{"compound": "ZrTi3C2S2", "space_group": "#156", "system": "(11-20) surface plane, 6.5 Å thick", "method": "DFT-LDA", "work function [eV]": 3.95}
{"compound": "TiNbCSn", "space_group": "#164", "system": "V_Nb^0, 32 atoms per supercell, pure elements as reference", "method": "DFT-LDA", "remark": "doubtful: it includes the strain energy of another functional's geometry", "defect formation energy [eV]": 3.27}
{"compound": "YbRh2Si2", "space_group": "#139", "method": "HSE", "density of states within about 0.4 eV of the Fermi level [states/eV per atom]": 0.299}
{"compound": "Ge2STe", "space_group": "#26", "system": "two-dimensional crystal, 2 layers thick", "method": "HSE", "remark": "doubtful", "electron affinity [eV]": 3.30}
{"compound": "ZrTiO4", "space_group": "#109", "system": "(110) surface plane, 7.1 Å thick", "method": "HSEsol", "calculated smallest direct gap [eV]": 4.274, "experiment": "bulk ZrTiO4 (alloy, Pbcn): band gap 3.65 eV (diffuse reflectance at room temperature)"}
{"compound": "cubic double perovskite Ba2UZnO6", "method": "r²SCAN", "calculated widest gap near the Fermi level [eV]": 1.949, "calculated gap between filled and empty levels [eV]": 1.949}
{"compound": "TiSiC2", "space_group": "#115", "method": "MACE-MPA-0 (machine-learned potential)", "energy of formation [eV per atom]": 0.00}
{"compound": "tetragonal SrTiO3", "system": "C_O (4-fold site), 1 of 24 replaced", "method": "r²SCAN", "net spin moment of the cell [μB]": 2, "largest spin moment on one atom [μB]": 1.078}
{"compound": "MgZn4O5", "space_group": "Immm", "system": "Ni substituting for Zn (site 2 of 2), 1 in 20", "method": "GGA-PBEsol", "net spin moment of the cell [μB]": 2, "largest spin moment on one atom [μB]": 1.542}
{"compound": "Rb2PdF6", "space_group": "#225", "system": "(111) surface plane, 14.8 Å thick", "method": "BEEF-vdW", "ionization potential [eV]": 7.28}
{"compound": "MnFe2PdNi2", "space_group": "#123", "system": "(110) surface plane, 5.5 Å thick", "method": "r²SCAN", "surface energy [J/m²]": 2.00}
{"compound": "MgCd5Te6", "space_group": "#8", "system": "(010) surface plane, 20.6 Å thick", "method": "HSE", "calculated smallest direct gap [eV]": 2.053}
{"compound": "Mg6Y2Zr", "space_group": "#191", "system": "(11-20) surface plane, 8.9 Å thick", "method": "HSE12s", "calculated band gap [eV]": 0.00}
{"compound": "MgZn2Te3", "space_group": "I-4m2", "system": "(100) surface, 10.9 Å film", "method": "GGA-PBEsol", "ionization potential [eV]": 5.34}
{"compound": "Mn4CoPt3", "space_group": "#47", "method": "GGA-PBEsol", "net moment [μB per atom]": 2.20}
{"compound": "LaPt3Sn", "space_group": "#3", "system": "Bi_Sn, 1 of 6 replaced", "method": "PET-OMAD-S (machine-learned potential)", "substitution energy [eV]": 0.85}
{"compound": "BaPtGe3", "space_group": "I4mm", "method": "r2SCAN+SOC", "remark": "doubtful: it includes the strain energy of another functional's geometry", "energy of formation [eV per atom]": -0.67}
{"compound": "Ti3Te2", "space_group": "#139", "method": "r2SCAN+D3(BJ)", "density of states within about 0.2 eV of the Fermi level [states/eV per atom]": 0.746}
{"compound": "YPt2Ge", "space_group": "P63/mmc", "system": "(11-20) surface, 10.8 Å film", "method": "GGA-PBEsol", "density of states within about 0.2 eV of the Fermi level [states/eV per atom]": 0.509}
{"compound": "2H-SnS2", "space_group": "#164", "method": "GW (G₀W₀@r2SCAN)", "calculated widest gap near the Fermi level [eV]": 2.441, "calculated gap between filled and empty levels [eV]": 2.441, "experiment": "band gap 2.22 eV (hexagonal, 300 K)"}
{"compound": "Mo2CSi", "space_group": "#187", "method": "GGA-PBEsol", "elastic Debye temperature [K]": 645.7}
{"compound": "KHgS", "space_group": "#12", "system": "(001) surface plane, 21.3 Å thick", "method": "GGA-PBEsol", "electron affinity [eV]": 2.00}
{"compound": "Ru2NiAl2", "space_group": "#107", "system": "(110) surface plane, 8.3 Å thick", "method": "r²SCAN", "calculated band gap [eV]": 0.00}
{"compound": "MgAgBi", "space_group": "F-43m", "system": "(110) surface, 11.7 Å film", "method": "PET-OMat-S (machine-learned potential)", "surface energy [J/m²]": 0.45}
{"compound": "ScRhAu2", "space_group": "#123", "method": "GGA-PBEsol", "density of states within about 0.4 eV of the Fermi level [states/eV per atom]": 0.180}
{"compound": "Ba8Mg", "space_group": "#139", "system": "V_Ba^0 (next to 12 Ba and 2 Mg), 27-site supercell, μ_Mg at the Mg-rich limit", "method": "PET-OMat-S (machine-learned potential)", "defect formation energy [eV]": 0.83}
{"compound": "permingeatite (Cu3SbSe4)", "system": "P_Sb, 1 of 4 replaced", "method": "r2SCAN+SOC", "density of states within about 0.4 eV of the Fermi level [states/eV per atom]": 0.281}
{"compound": "Cu7Si", "space_group": "#225", "method": "MS1", "density of states within about 0.4 eV of the Fermi level [states/eV per atom]": 0.283}
{"compound": "Am", "space_group": "I4/mmm", "method": "r²SCAN", "density of states within about 0.4 eV of the Fermi level [states/eV per atom]": 1.720, "largest spin moment on one atom [μB]": 6.461}
{"compound": "Sc2GeN", "space_group": "P63/mmc", "method": "r²SCAN", "lattice constant a [Å]": 3.241, "lattice constant c [Å]": 13.49, "density [g/cm³]": 4.779, "mean distance to the nearest neighbour [Å]": 2.387, "shortest distance between two atoms [Å]": 2.232}
{"compound": "MgNiO2", "space_group": "#47", "system": "Mn_Ni, 1 of 8 replaced", "method": "PBEsol+DMFT", "largest lasting moment of a d shell in the paramagnet [μB]": 4.792, "largest instantaneous moment of a d shell [μB]": 4.811}
{"compound": "HfZr3TiN5", "space_group": "#107", "system": "O_N (next to 1 Hf, 1 Ti and 4 Zr), 4% O-doped", "method": "HSE", "density of states within about 0.4 eV of the Fermi level [states/eV per atom]": 0.304}